Q: What does HSE06+D3(BJ) give for C8H9NSe (P-1) (under 1.5 GPa) (remark: without LO-TO splitting)?
A: The highest zone-center phonon frequency is 3277 cm⁻¹.

Q: What does r2SCAN give for InGa3N2As2 (R3m) (at 8 GPa)?
A: The bulk modulus is 123 GPa.

Q: What does PBEsol give for calcium fluosilicate (CaSiF6) (R-3)?
A: The median energy of the optical transitions is 16.43 eV.

Q: What does r2SCAN+SOC give for Mo4Pt4Ru4TaW3 (Immm)?
A: The density of states within about 0.4 eV of the Fermi level is 0.591 states/eV per atom.

Task: estimate the PBEsol result for CuGa2PtSr (P4/nmm) ((001)-plane biaxial strain: +1.5%) (remark: doubtful).
Answer: density of states within about 0.2 eV of the Fermi level 0.499 states/eV per atom

Q: What does HSE06 give for AgAl2IS3 (Cm)?
A: The calculated band gap is 2.9 eV.

Task: estimate the r2SCAN result for BeHg3SeTe3 (Amm2) (under 3 GPa).
Answer: longest distance from Be to its first shell of neighbours 2.510 Å and change in volume -5.535 %

In the lab, PtBr3 (R-3) shows a volume of 27.06 Å³/atom (diffraction).
Task: estimate the PET-OMAD-S (machine-learned potential) result for platinum(III) bromide (PtBr3) (P321).
Answer: volume 27 Å³ per atom